Al4GaPSb4 (space group Imm2, no. 44), (100) facet, 4.3 Å film; HSE; calculated band gap: 2.2 eV
Ruddlesden–Popper TiPrNaO4; r²SCAN; calculated band gap: 0.6 eV
C14 Fe2Hf, (10-10) facet, 4.2 Å film; PBEsol+DMFT; calculated band gap: 0.0 eV
AgPt2Mg4 (space group R-3m, no. 166); HSEsol; calculated band gap: 0.0 eV
Cr6YGe6 (space group P6/mmm, no. 191), (10-11) facet, 11.6 Å film; HSE; calculated band gap: 0.0 eV [lab value: bulk Cr6YGe6 (P6/mmm): band gap 0 eV (a metal, no gap)]
NiPt2Fe3 (space group C2/m, no. 12); TASK; calculated band gap: 0.0 eV
SnZrTe4 (space group Cmc21, no. 36), sheet, 1 layer; MS-B86bl; calculated band gap: 0.7 eV
PtB (space group P-3m1), (10-10) surface, 10.6 Å film; HSE; calculated band gap: 0.0 eV
Al2ZrHf5C2 (space group Amm2, no. 38); HSE; calculated band gap: 0.0 eV
ZnHg2Te3 (space group P3m1, no. 156); r²SCAN (remark: doubtful: the gap is so narrow that the bands may be crossed or inverted); calculated band gap: 0.0 eV
In4Cu2Au, (100) film, about 11 Å thick (on the ordered crystal's own axes), with Cd for the outermost In; vdW-DF2; calculated band gap: 0.0 eV
Al2AgMgSr (space group Imm2, no. 44), (010) facet, 4.5 Å film; r²SCAN; calculated band gap: 0.0 eV
Sn5SiGe4 (space group Cm); GGA-PBEsol; calculated band gap: 0.0 eV
1T-HfTe2; r²SCAN; calculated band gap: 0.0 eV
GaLaTeSe (space group Pm, no. 6); HSE; calculated band gap: 1.9 eV
GaCuPt2Sr (space group I-4m2, no. 119), (100) facet, 8.3 Å film; GGA-PBEsol; calculated band gap: 0.0 eV
SnGeSe3 (space group P21/c, no. 14); r2SCAN-L; calculated band gap: 1.0 eV
NiC2N2Se2 (space group C2/m, no. 12); BEEF-vdW; calculated band gap: 0.4 eV
Ta3W2Ru (space group P4/mmm), (110) surface, 4.5 Å film; HSEsol; calculated band gap: 0.0 eV
Ti3V2N4 (space group C2/m), (001) surface, 18.6 Å film; HSE; calculated band gap: 0.0 eV
In2ZnPdPt2Hf3 (space group Amm2, no. 38); OFR2; calculated band gap: 0.0 eV
ZrSnO3 (space group R-3, no. 148), sheet, 1 layer; rVV10; calculated band gap: 3.2 eV
FeSrO2Cl (space group C2/m, no. 12), (110) facet, 10.8 Å film; LDA (remark: not the ground state); calculated band gap: 0.0 eV
Al2NP (space group P1, no. 1); rSCAN; calculated band gap: 0.5 eV